cubic AlLaO3 in Pm-3m by vdW-DF => calculated smallest direct gap 3.786 eV; vs measured: AlLaO3 (R-3c): band gap 5.6 eV (single crystal, optical measurement)
orthorhombic Cs3Cl2Br in Immm, orthorhombic, uniaxial [100] strain of -2.4% by HSE06 => calculated smallest direct gap 5.825 eV
orthorhombic Ta3N5 in Imm2, orthorhombic by HSE06@PBE => calculated smallest direct gap 2.664 eV
monoclinic ZrSiO4 in P2_1, monoclinic, using the GeSiO4 cell parameters by HSEsol => calculated smallest direct gap 6.656 eV
trigonal SnGe2SeTe2 in P3m1, trigonal, -1.5% (0001) biaxial strain by HSE06@PBE => calculated smallest direct gap 0.513 eV
orthorhombic ordered Ba0.5Ca0.5Ga2O4 in Imm2, orthorhombic, (001) plane strained biaxially by +2%, remaining dimensions unchanged by PBEsol => calculated smallest direct gap 3.060 eV
monoclinic GaAlO3 in C2/m by HSE06@PBE => calculated smallest direct gap 5.364 eV; vs measured: GaAlO3 (alloy, R-3c): band gap 6.45 eV (film, XPS energy-loss onset)
trigonal ordered Al0.5In0.5GaO3 in P-3m1, trigonal by r2SCAN => calculated smallest direct gap 2.948 eV
orthorhombic ordered Hf0.75Zr0.25O2 in Pmm2, orthorhombic, uniaxial [001] strain of +1% by HSE06@PBE => calculated smallest direct gap 6.521 eV
rhombohedral Mg4Zn3O7 in R3m, rhombohedral, +1% (0001) biaxial strain by PBE => calculated smallest direct gap 2.293 eV
SnSiO4 in P21/c, +2.4% biaxial strain in the (001) plane by HSE06@PBE => calculated smallest direct gap 3.795 eV
K2TaNbO6 in R3m by HSE06 => calculated smallest direct gap 3.619 eV
CsNbF6 in R-3, -1.5% uniaxial strain along [0001] by HSE06@PBE => calculated smallest direct gap 8.321 eV
ZrSnS2Se2, sheet, +1% uniaxial strain along a shortest lattice vector by HSE03 => calculated smallest direct gap 0.983 eV
tetragonal ordered Mg0.5Hg0.5I2 in P-4m2, tetragonal by GW (G0W0 from LDA) => calculated smallest direct gap 2.912 eV
monoclinic CdSiO3 in C2/m, monoclinic, using the HgSiO3 cell parameters by HSE06@PBE => calculated smallest direct gap 3.528 eV; vs measured: unstrained CdSiO3 (P21/c): band gap 5.1 eV (powder, 10 K, synchrotron UV-VUV luminescence excitation edge)
tetragonal Ca6N2PSb in P4/mmm, tetragonal by PBE0@PBE => calculated smallest direct gap 2.195 eV
monoclinic ZrPtS4 in C2/m, monoclinic, ε = +1.6% along [001], all other strain components zero by optB88-vdW => calculated smallest direct gap 0.712 eV
tetragonal ordered SrZr0.5Hf0.5O3 in P4/mmm, tetragonal, using the Sr2ZrTiO6 cell parameters by PBE => calculated smallest direct gap 3.685 eV
hexagonal CdSnS2 in P-6m2, hexagonal by HSE06@PBE => calculated smallest direct gap 1.217 eV
orthorhombic ordered In0.5Al0.5N in Pna2_1, orthorhombic by LDA => calculated smallest direct gap 1.875 eV; vs measured: In0.5Al0.5N (alloy, wurtzite, P63mc): optical gap 2.56 eV (film, sputtered on sapphire, degenerate n-type 10^20-10^21 cm-3, Burstein-Moss shifted)
triclinic ordered Sn0.25Ge0.25Si0.5O2 in P1, triclinic, +2.4% (001) biaxial strain by PW91 => calculated smallest direct gap 2.775 eV
monoclinic YScAl2N4 in P2/m, monoclinic by PBEsol0 => calculated smallest direct gap 2.378 eV
trigonal ordered Mg0.5Zn0.5O in P3m1, trigonal, P = 3 GPa by PBEsol+U => calculated smallest direct gap 2.214 eV; vs measured: Mg0.5Zn0.5O (alloy, P63mc): band gap 4.5 eV (film)
monoclinic ordered GaP0.5As0.5 in Pm, monoclinic by HSE06@PBE => calculated smallest direct gap 2.024 eV; vs measured: GaP0.5As0.5 (alloy, F-43m): smallest direct gap 2.04 eV (polycrystal, 1e+17 carriers per cm³, 300 K, electroreflectance)
KBiHf2O6 in Amm2, -1.5% biaxial strain in the (100) plane by PBEsol => calculated smallest direct gap 3.935 eV
rhombohedral PbSi4C5 in R3m, rhombohedral by PBEsol+D3 (remark: doubtful: the gap is so narrow that the bands may be crossed or inverted) => calculated smallest direct gap 1.334 eV
monoclinic Bi4PO4I in C2/m, monoclinic by revPBE+D3(BJ) => calculated smallest direct gap 0.300 eV
hexagonal MoSSe in P-6m2, hexagonal by GFN1-xTB (tight binding) (remark: doubtful: it relaxed to a cell whose proportions differ from the given one's by over 8%) => calculated smallest direct gap 0.569 eV
rocksalt PbSe in Fm-3m, cubic, P = 1 GPa by GW (G0W0 from PBE) => calculated smallest direct gap 0.669 eV; vs measured: PbSe (rocksalt, Fm-3m) at ambient pressure: smallest direct gap 0.29 eV (300 K)
Ti4SeS7, sheet, +1.5% uniaxial strain along a shortest lattice vector by HSEsol (remark: doubtful: the cells may differ in a second way, such as a distortion that only some of them made, so their differences needn't come from the stated change) => calculated smallest direct gap 0.533 eV
orthorhombic GaSc5N6 in Amm2, orthorhombic, -0.5% (001) biaxial strain by r2SCAN => calculated smallest direct gap 1.931 eV